Q: What does GFN1-xTB (tight binding) give for YTi3N4 in P63/mmc?
A: The elastic constant C44 is 85.14 GPa, the VRH Poisson's ratio is 0.258, the longitudinal sound velocity vl (polycrystalline) is 6.858 km s⁻¹, the isotropic aggregate VS is 3.914 km s⁻¹ and the θD from elastic constants is 603.6 K.

Task: estimate the HSE06+D3(BJ) result for C₁₀H₁₆N₂O₃S₄ in C2/c.
Answer: E_f -0.2 eV per atom

Task: estimate the PBEsol result for FeNi3 in I4/mmm.
Answer: E_f -0.1 eV per atom

Task: estimate the HSE06 result for beta-tungstia in Pbcn (biaxially strained by -3% in the (001) plane).
Answer: theoretical bandgap 2.8 eV
As measured, unstrained WO3 (monoclinic, P21/c) has a band gap of 2.61 eV (powder, UV-vis diffuse reflectance).

Task: estimate the PBEsol result for V₃NbAl₂N₂ (vanadium niobium aluminum nitride) in P3m1 (biaxially strained by -3% in the (112̄0) plane).
Answer: electronic density of states near the Fermi level (within about 0.2 eV) 0.593 states/eV per atom, strain energy 28.91 meV per atom and average of the two in-plane principal stresses (tension taken as positive) -13.07 GPa

Q: What does HISS+SOC give for Sc3RhPd2Ga3 in P-62m?
A: The theoretical bandgap is 0.0 eV.

Task: estimate the PBEsol+DMFT result for Fe3CoPdCu in P3m1.
Answer: largest screened d-shell local moment in the paramagnetic phase 2.346 Bohr magnetons and max. d-shell μ_inst 2.625 Bohr magnetons

Task: estimate the LDA result for PtMo2Se2Te4 in P-6m2 (+2% biaxial strain in the (0001) plane).
Answer: electronic density of states near the Fermi level (within about 0.2 eV) 0.380 states/eV per atom

Task: estimate the AM05 result for LaFeO3 in R-3c.
Answer: electronic density of states near the Fermi level (within about 0.2 eV) 0.562 states/eV per atom, DOS spin polarization near EF -61.31 % and max. atomic spin moment ms 2.650 Bohr magnetons
As measured, LaFeO3 (orthorhombic perovskite, Pnma) has an ordered moment of 3.9 μB (for Fe).

Q: What does r2SCAN give for Sc₄Ga₂O (scandium gallium oxide) in I4/mmm?
A: The a-axis lattice constant is 4.215 Å, the c is 14.64 Å, the theoretical density is 4.281 g/cc and the mean nearest-neighbour distance is 2.419 Å.

Task: estimate the r2SCAN+rVV10 result for Mo₂Se₄Te₂V in P3m1 (in the NbMo₂Se₄Te₂ lattice).
Answer: electronic density of states near the Fermi level (within about 0.2 eV) 0.220 states/eV per atom, DOS spin polarization near EF 22.48 % and max. atomic spin moment ms 1.225 Bohr magnetons

Task: estimate the HSE06 result for CaTiPb₂O₆ (calcium titanium lead oxide) in P4mm (biaxially strained by -0.75% in the (001) plane).
Answer: theoretical lowest direct band-gap energy E_dir 3.131 eV

Task: estimate the rSCAN result for MgHgZn₃S₅ (magnesium mercury zinc sulfide) in Imm2 (remark: doubtful: it includes the strain energy of another functional's geometry).
Answer: E_f -0.9 eV per atom

Task: estimate the MACE-MPA-0 (machine-learned potential) result for the Ir-Co-Pt compound IrCo₂Pt₂ in P4/n.
Answer: average volume per atom 14 Å^3/atom

Task: estimate the vdW-DF-cx result for Pb₂Sn₂CdS₅ (lead tin cadmium sulfide) in R3m (in the Pb₂Sn₂ZnS₅ lattice).
Answer: electronic density of states near the Fermi level (within about 0.2 eV) 0.018 states/eV per atom

Task: estimate the HSE06 result for Na₂CeN₂ (sodium cerium nitride) in P3̄m1.
Answer: theoretical bandgap 2.8 eV

Task: estimate the r2SCAN result for HfWO4 in P4/nmm.
Answer: a-axis lattice constant 3.548 Å, c 9.793 Å, theoretical density 11.48 g/cc, mean nearest-neighbour distance 2.148 Å, d_min(O–first shell) 2.135 Å and first-shell O bond distance (max.) 2.520 Å

Q: What does r2SCAN give for barium metaniobate (BaNb₂O₆) in Pmma (biaxially strained by +0.8% in the (010) plane) (remark: doubtful)?
A: The hole effective mass (harmonic mean over directions) is 2.168 m_e.

Q: What does HSE06 give for ScTi₂AlO₆ (scandium titanium aluminum oxide) in R3 (in the ScTi₂VO₆ lattice)?
A: The magnetic moment per atom is 0.2 μ_B/atom.

Task: estimate the PBEsol result for chromium(II) telluride (CrTe) in I4̄m2 (remark: not the ground state).
Answer: theoretical bandgap 0.0 eV
In experiments on CrTe (B8_1 (NiAs type), P63/mmc), the band gap is 0 eV (metallic, no gap).

Task: estimate the r2SCAN result for the Al-Co compound AlCo₃ in Pm3̄m.
Answer: theoretical bandgap 0.0 eV

Task: estimate the PET-OMat-S (machine-learned potential) result for the Mo-Ta-Nb-W compound MoTaNb₂W₄ in C2/m.
Answer: Voigt–Reuss–Hill shear modulus 85.17 GPa, modulus of elasticity (Hill average) 228.9 GPa, VRH Poisson's ratio 0.344, longitudinal sound velocity vl (polycrystalline) 4.918 km s⁻¹, isotropic aggregate VS 2.398 km s⁻¹ and θD from elastic constants 313.2 K

Q: What does TASK give for BeZnTe2 in Pna21?
A: The hole effective mass (harmonic mean over directions) is 0.360 m_e.

Q: What does r2SCAN give for the Ca-Au-Ga compound CaAuGa₆ in P4/mmm (biaxially strained by +1.5% in the (001) plane)?
A: The strain along the (001) plane normal is -1.794 %.